{"compound": "O4SbSc", "space_group": "P2/c", "method": "HSE06", "computed band gap [eV]": 4.0}
{"compound": "AlMoO4", "space_group": "C2/m", "method": "r2SCAN", "computed band gap [eV]": 1.2}
{"compound": "OsP4", "space_group": "P-1", "method": "r2SCAN+rVV10", "computed band gap [eV]": 0.8, "measured": "OsP4 (r, CdP4 type, P21/c): band gap = 0.4 eV (powder, 300 to 500 K, thermal gap, twice the resistivity activation energy, resistivity vs temperature)"}
{"compound": "H4O21Se4Sm4", "space_group": "P1", "method": "HSE06", "remark": "4f levels left out", "computed band gap [eV]": 4.5}
{"compound": "AsS3", "space_group": "P1", "method": "G0W0 with spin-orbit coupling", "computed band gap [eV]": 3.1}
{"compound": "Ca3IrO6", "space_group": "R-3", "method": "HSE06", "computed band gap [eV]": 2.2}
{"compound": "orthorhombic BaSi2", "method": "HSE06 with spin-orbit coupling", "computed band gap [eV]": 1.3, "measured": "band gap = 1.3 eV (orthorhombic, BaSi2 type, 300 K, indirect; one of two listed values)"}
{"compound": "LuTe2", "space_group": "C2/m", "method": "HSE06", "computed band gap [eV]": 0.7}
{"compound": "Ce2O6Zr", "space_group": "Ccce", "method": "HSE06", "computed band gap [eV]": 3.6}
{"compound": "Cu2O3Ti", "space_group": "Cm", "method": "r2SCAN", "computed band gap [eV]": 1.2}
{"compound": "ThZr5C2N4", "space_group": "P21/m", "method": "r2SCAN", "computed band gap [eV]": 0.0}
{"compound": "NaGdCu8Mg2Si4Te4Se12", "space_group": "Pm", "method": "HSE06", "computed band gap [eV]": 1.6}
{"compound": "Cs3S4Sb", "space_group": "Pnma", "method": "HSE06", "computed band gap [eV]": 3.4}
{"compound": "PON", "space_group": "I212121", "method": "DD-RSH-CAM", "computed band gap [eV]": 8.7}
{"compound": "Ga7Hf6Pd16", "space_group": "Fm-3m", "method": "r2SCAN", "computed band gap [eV]": 0.0}
{"compound": "pyrophyllite dehydroxylate (Al2O11Si4)", "method": "HSE06", "computed band gap [eV]": 6.1}
{"compound": "As2GaK3", "space_group": "Ibam", "method": "HSE06+D3", "computed band gap [eV]": 1.5}
{"compound": "ordered Ba2Hf0.5Ti0.5Se2S2", "space_group": "Cmmm", "method": "r2SCAN", "computed band gap [eV]": 0.4}
{"compound": "Ba3SbTe", "space_group": "P3m1", "method": "HSE06", "computed band gap [eV]": 0.3}
{"compound": "GeS6Sc2Zn", "space_group": "P21/c", "method": "HSE06", "computed band gap [eV]": 2.8}
{"compound": "Cu2Se2Te", "space_group": "C2", "method": "HSE06", "computed band gap [eV]": 0.4}
{"compound": "Hf12O23", "space_group": "P1", "method": "DD-r2SCANH with spin-orbit coupling", "computed band gap [eV]": 3.1}
{"compound": "O5SSeSm2Zr2", "space_group": "C2/m", "method": "HSE06", "remark": "4f levels left out", "computed band gap [eV]": 3.0}
{"compound": "BaCuFSe", "space_group": "P4/nmm", "method": "HSE06", "computed band gap [eV]": 2.5, "measured": "band gap = 3.0 eV (optical measurement)"}
{"compound": "Au2BaO4", "space_group": "Cmmm", "method": "HSE06", "computed band gap [eV]": 3.1}
{"compound": "monoclinic LaO4Ta", "method": "HSEsol", "computed band gap [eV]": 5.1}
{"compound": "Ca7CuO16Zn8", "space_group": "P1", "method": "r2SCANh", "computed band gap [eV]": 2.5}
{"compound": "BiCe2O6", "space_group": "I4/mmm", "method": "r2SCAN+rVV10", "computed band gap [eV]": 0.0}
{"compound": "MoO6TeZn", "space_group": "P21212", "method": "HSE06", "computed band gap [eV]": 4.3}
{"compound": "Sc23Ga7Sn2O48", "space_group": "P1", "method": "HSE06", "computed band gap [eV]": 2.9}
{"compound": "Bi3Zr5", "space_group": "P63/mcm", "method": "HSE06", "computed band gap [eV]": 0.0}
{"compound": "O11V2W2", "space_group": "R-3m", "method": "DD-r2SCANH with spin-orbit coupling", "computed band gap [eV]": 2.9}